{"formula": "Li2HfZn2In", "sg": "I4/mmm, no. 139", "xc": "HISS", "electronic DOS in a window of about ±0.4 eV centered on the Fermi energy [states/eV per atom]": 0.330}
{"formula": "AuAg2Sn", "sg": "C2/m, no. 12", "xc": "DFT-LDA", "electronic DOS in a window of about ±0.4 eV centered on the Fermi energy [states/eV per atom]": 0.310}
{"formula": "BaCu", "sg": "Cmcm, no. 63", "case": "with the lattice vectors of BaZn", "xc": "hybrid DFT (HSE06)", "electronic DOS in a window of about ±0.2 eV centered on the Fermi energy [states/eV per atom]": 0.741, "Fermi-surface average of v_F [10⁵ m/s]": 4.123}
{"formula": "ScTaAg", "sg": "P4/nmm, no. 129", "xc": "WC", "electronic DOS in a window of about ±0.2 eV centered on the Fermi energy [states/eV per atom]": 0.746}
{"formula": "TaSi", "sg": "I41md, no. 109", "xc": "DFT (PBEsol)", "volume per atom [Å³/atom]": 17}
{"formula": "NiCu2Sn", "sg": "Amm2, no. 38", "xc": "PET-OMat-S (machine-learned potential)", "remark": "without LO-TO splitting", "highest Γ-point phonon frequency [1/cm]": 230}
{"formula": "Zr4GaGeC2", "sg": "P-6m2", "xc": "PET-OMAD-S (machine-learned potential)", "elastic constant C44 [GPa]": 92.54, "VRH Poisson's ratio": 0.234, "polycrystalline longitudinal elastic wave velocity v_l [km/s]": 5.997, "polycrystalline shear wave velocity [km/s]": 3.534, "θ_D from the mean sound velocity [K]": 459.4}
{"formula": "In4NAs3", "sg": "P3m1, no. 156", "case": "with the lattice vectors of In4NP3", "xc": "DFT-LDA", "electronic DOS in a window of about ±0.2 eV centered on the Fermi energy [states/eV per atom]": 0.090}
{"formula": "Heusler MgNi2In", "sg": "Fm-3m", "xc": "DFT (PBEsol)", "volume per atom [Å³/atom]": 14}
{"formula": "Mg2SCl2", "sg": "P-3m1, no. 164", "xc": "rev-vdW-DF2", "remark": "without LO-TO splitting", "highest Γ-point phonon frequency [1/cm]": 380}
{"formula": "NiAl", "sg": "Pmmn, no. 59", "xc": "PET-OMat-S (machine-learned potential)", "volume per atom [Å³/atom]": 13, "observed": "NiAl (Pm-3m): volume 11.96 Å³/atom (diffraction)"}
{"formula": "SnCdZnO3", "sg": "P-3m1, no. 164", "xc": "DFT (PBEsol)", "elastic constant C33 [GPa]": 227.4, "elastic constant C44 [GPa]": 41.09, "VRH Poisson's ratio": 0.390, "polycrystalline longitudinal elastic wave velocity v_l [km/s]": 4.934, "polycrystalline shear wave velocity [km/s]": 2.097, "θ_D from the mean sound velocity [K]": 302.3}
{"formula": "Zr2NbNi2", "sg": "Immm", "xc": "DFT (PBEsol)", "remark": "without LO-TO splitting", "highest Γ-point phonon frequency [1/cm]": 279}
{"formula": "TiTaMo2", "sg": "F-43m, no. 216", "xc": "BEEF-vdW", "K_0 [GPa]": 200}
{"formula": "RbTaF3", "sg": "Pm-3m, no. 221", "case": "(001) biaxial strain, ε = -1.5%", "xc": "DFT (r2SCAN)", "remark": "doubtful", "elastic strain energy [meV atom⁻¹]": 2.083}
{"formula": "TaTiGe", "sg": "Fmmm, no. 69", "xc": "DFT (PBEsol)", "electron-phonon resistivity at 300 K [μΩ cm]": 33}